First-principles data

When LaYAg3Zn in Cm ((100) in-plane biaxial strain of +2%) is calculated with DFT (r2SCAN), the density of states within about 0.2 eV of the Fermi level is 0.711 states/eV per atom, the energy relative to the unstrained cell is 4.362 meV/atom and the mean in-plane stress, positive in tension is 1.467 GPa. We ran DFT (PBEsol) on HMnOCl in Cmc21 and found that its volume is 13 Å³ per atom. We ran EAM (force field) on Ti4FeCo3 in I4/mmm (I4/mmm-type order, 42% pairs of dissimilar atoms) and found that its volume is 14 Å³ per atom. When TiVCr2N4 in P2/m is calculated with DFT (PBEsol) (remark: doubtful: it relaxed to a cell whose proportions differ from the given one's by over 8%), the density of states within about 0.4 eV of the Fermi level is 0.555 states/eV per atom, the spin polarisation near the Fermi level is 13.33 %, the largest spin moment on one atom is 2.239 μB and the energy relative to the Pmmm order is -3.978 meV/atom. When Fe5Ni6Al in Immm is calculated with PBEsol+DMFT, the largest lasting moment of a d shell in the paramagnet is 2.149 μB and the largest instantaneous moment of a d shell is 2.535 μB. When La3TiO4Cl5 in Pnma ((100) in-plane biaxial strain of -3%) is calculated with PET-OMat-S (machine-learned potential), the volume is 19 Å³ per atom. When Na8Ba2Bi3Sb in Pm is calculated with DFT (PBEsol), the volume is 32 Å³ per atom. When LuSe5 in Cmcm (P = 1.5 GPa) is calculated with rev-vdW-DF2, the volume is 25 Å³ per atom. We ran DFT (PBEsol) on Pb4GeS2Se3 in R3m and found that its formation energy is -0.5 eV per atom. As measured, unstrained CoPt (P4/mmm) has a volume of 13.34 Å³/atom (diffraction). When L10 CoPt in P4/mmm (+4.5% biaxial strain in the (001) plane) is calculated with rSCAN, the volume is 14 Å³ per atom. We ran MACE-MPA-0 (machine-learned potential) on LuYTl6 in P4/mmm ([100]–[001] shear strain: +3%) and found that its energy relative to the unstrained cell is 1.897 meV/atom and its shear stress is 0.757 GPa. When K2InGaSb2 in Cm is calculated with DFT (r2SCAN), the volume is 34 Å³ per atom. In experiments on PbTiO3 (I4/m) at ambient pressure, the volume is 14.65 Å³/atom (293 K, diffraction). When pre-perovskite PbTiO3 in I4/m (at 20 GPa) is calculated with PET-OMAD-S (machine-learned potential), the volume is 12 Å³ per atom. We ran DD-r2SCANH on Ba3SeO6 in R-3 and found that its calculated smallest direct gap is 5.772 eV. We ran HISS on WReS2Te2 in Cm (P = 4 GPa) and found that its calculated band gap is 0.0 eV. When TaZnTl2 in P4/mmm is calculated with MACE-MPA-0 (machine-learned potential), the shear modulus (Hill average) is 22.30 GPa, the Young's modulus (Hill average) is 62.27 GPa, the elastic constant C11 is 118.6 GPa, the elastic constant C12 is 75.94 GPa, the elastic constant C13 is 103.0 GPa and the elastic constant C33 is 135.0 GPa.